First-principles data

formula	symmetry	system	method	remark	volume [Å³ per atom]	observed
orthorhombic Al3Rh5	Cmmm	(001) in-plane biaxial strain of +0.5%	r2SCAN	-	13.6	-
trigonal Zn2Ag2Sr3P4	P-3m1	(10-10) in-plane biaxial strain of -2.4%	PET-OMat-S (machine-learned potential)	-	22.0	-
Pd3Pb4	C2/m	-	PBEsol	-	22.3	-
Pd3Ni13	P-6m2	at 5 GPa	r2SCAN	-	11.2	-
orthorhombic TiWNb2O8	Cmmm	-	WC	-	11.3	-
TiVS2	P312	-	PBEsol	-	13.5	-
Sc9In3N2	P-3m1	-	PET-MAD-S 1.6 (machine-learned potential)	-	19.3	-
C2H6Hg2O6S2	C2/c	at 4.5 GPa	rVV10	-	10.9	-
monoclinic BiSnTe3	P2_1/m	-	PBEsol	-	33.3	-
rhombohedral ZrHf5O3	R3	-	r2SCAN	-	15.4	-
orthorhombic TiZnCu2S2Se2	Fmm2	-	PBEsol	-	19.8	-
C26H10N4	P-1	at 8 GPa	r²SCAN+rVV10	doubtful: the cell isn't fully relaxed	8.2	C26H10N4 (P-1) at ambient pressure: volume 12.45 Å³/atom (100 K, diffraction)